First-principles data

1. HfSc4SrN6 (P-3m1): r2SCAN formation energy -1.9 eV/atom
2. T′-type La326: r2SCAN formation energy -2.8 eV/atom
3. ReScC2 (Pnma): r2SCAN formation energy -0.3 eV/atom
4. AuKI3 (C2/m): r2SCAN+rVV10 formation energy -0.7 eV/atom
5. Co2Ag3F7 (Fmm2): r2SCAN+U formation energy -1.7 eV/atom
6. SrCu2SiSe4 (Ama2): HSE06 formation energy -0.9 eV/atom
7. Ni2Pr (Fd-3m): PBE formation energy -0.3 eV/atom
8. AlLiGeSe4 (I-4): HSEsol formation energy -0.8 eV/atom
9. GaAg4NaO4 (C2221): r2SCAN formation energy -0.9 eV/atom
10. GdI2Br (C2/m): r2SCAN+rVV10 formation energy -1.8 eV/atom
11. cubic Laves phase Cr2Nb: r2SCAN formation energy 0.2 eV/atom; vs lab value: formation enthalpy = -0.03006 eV/atom (drop solution calorimetry)
12. TcCsH8 (C2/m): r2SCAN formation energy -0.1 eV/atom
13. aluminium oxyfluoride (AlOF) (Pmn21): r2SCAN+D4 formation energy -3.5 eV/atom
14. ZrBa2P2Cl2 (R-3m), spin-restricted: PBE formation energy -1.6 eV/atom
15. Be2LiKAs2 (P4mm): r2SCAN formation energy -0.5 eV/atom
16. Cs4Sb2S5 (C2): r2SCAN formation energy -1.1 eV/atom
17. SbCH2Cl3 (P21/m): r2SCAN+D4 formation energy -0.5 eV/atom
18. Cu4O5 (C2/m): r2SCAN formation energy -0.6 eV/atom
19. Cr2RbNTe2 (Pmm2): r2SCAN+rVV10 formation energy -0.7 eV/atom
20. AcMg4P3Te (P3m1): r2SCANh formation energy -1.1 eV/atom
21. CrMnBaF7 (Imma): PBE formation energy -2.9 eV/atom
22. GaRhY (Pnma): r2SCAN formation energy -0.9 eV/atom
23. Li7O2N (R3m): HSE06 formation energy -1.2 eV/atom
24. LiC (Immm): r2SCAN formation energy -0.1 eV/atom; vs lab value: formation enthalpy = -59.4 kJ/mol for Li2C2 (give or take 0.022, at 298 K, from the heat of hydrolysis)
25. V2ZrLi2O5 (P-1): r2SCAN formation energy -2.7 eV/atom
26. Cd2MnUO6 (R3): r2SCAN+U formation energy -2.3 eV/atom
27. Bi2O9S2 (C2), spin-restricted: PBE formation energy -1.3 eV/atom
28. monoclinic AlGaO3 (C2/m): r2SCAN formation energy -2.7 eV/atom
29. C8H7ONS (Pc): r2SCAN+D4 formation energy -0.1 eV/atom
30. Rh2CsTe2 (I4/mmm): PBE formation energy -0.4 eV/atom
31. HgK2F6 (Fm-3m): PBE formation energy -1.8 eV/atom
32. Ni4BaLiAs3 (Cmcm), spin-restricted: r2SCAN formation energy -0.6 eV/atom